First-principles data

Compound	Symmetry	Functional	Remark	Energy of formation [eV/atom]	observed
ordered Ba0.25Sr0.75O2	Pmm2	SevenNet-0 (machine-learned potential)	-	-1.86	-
AgNbSeS2	Cmc21	r2SCAN meta-GGA	-	-0.75	-
Ba2Sc2CuAgSe6	Pm	LAK	doubtful: it includes the strain energy of another functional's geometry	-1.61	-
RuNiCuAl2	I4mm	HSE06 hybrid DFT	doubtful: it includes the strain energy of another functional's geometry	-0.58	-
Ag2HgSnS3Te	Cm	SevenNet-l3i5+D3(BJ) (machine-learned potential)	-	-0.23	-
Ni2As	Fm-3m	DFT-LDA	doubtful: it includes the strain energy of another functional's geometry	-0.19	-
cubic Y2O3	Ia-3	optB88-vdW	doubtful: it includes the strain energy of another functional's geometry	-3.96	formation enthalpy -1905.3 kJ/mol (298 K)
Y5AuTe4	I4/m	HSE06 hybrid DFT	doubtful: it includes the strain energy of another functional's geometry	-1.44	-
Ba4AsSe2	Cmcm	MACE-MPA-0 (machine-learned potential)	-	-1.51	-
MnP-type iridium monosilicide	Pnma	r2SCAN-L	doubtful: it includes the strain energy of another functional's geometry	-0.62	formation enthalpy -129 kJ/mol
ordered Cd0.25Hg0.75S0.5Te0.5	Amm2	r2SCAN+D3(BJ)	doubtful: it includes the strain energy of another functional's geometry	-0.28	-
RbLiZnO2	C2/m	TM	doubtful: it includes the strain energy of another functional's geometry	-1.58	-
Cd2ZnSeTe2	Cmc21	GGA-PBEsol	-	-0.45	-
CuAg3Au4O8	Pm	rev-vdW-DF2	-	-0.18	-
Sc2SiTe	R-3m	r2SCAN meta-GGA	-	-1.09	-
LiC6	P6/mmm	DFT-LDA	doubtful: it includes the strain energy of another functional's geometry	-0.05	-
Cs2MnF2Cl4	I4/mmm	HSE06 hybrid DFT	-	-1.96	-
Ga6SbAs5	P31m	PET-MAD-S 1.6 (machine-learned potential)	-	-0.39	-
Fr3KBr2Cl2	Cmmm	LAK	-	-2.12	-
YZr5N6	C2/m	MS-PBEl	doubtful: it includes the strain energy of another functional's geometry	-1.69	-
CaO2 (calcium peroxide)	Pna21	GGA-PBEsol	-	-2.09	CaO2 (I4/mmm): formation enthalpy -157.5 kcal/mol
V2B3	Cmcm	r2SCAN meta-GGA	-	-0.84	formation enthalpy -345.18 kJ/mol (298 K)
MgCu2GeTe4	I-42m	vdW-DF3-opt2	doubtful: it includes the strain energy of another functional's geometry	-0.22	-
MgTi2Ir2	P4/mbm	r2SCAN meta-GGA	-	-0.75	-